Computed values

At the HSE06 level, half-Heusler ZrIrSb shows a calculated band gap E_g of 2.09 eV. As measured, it has an optical gap of 1.9 eV (diffuse reflectance).
At the DD-RSH-CAM with spin-orbit coupling level, RaCaI4 [P2/c, No. 13] shows a calculated band gap E_g of 5.66 eV.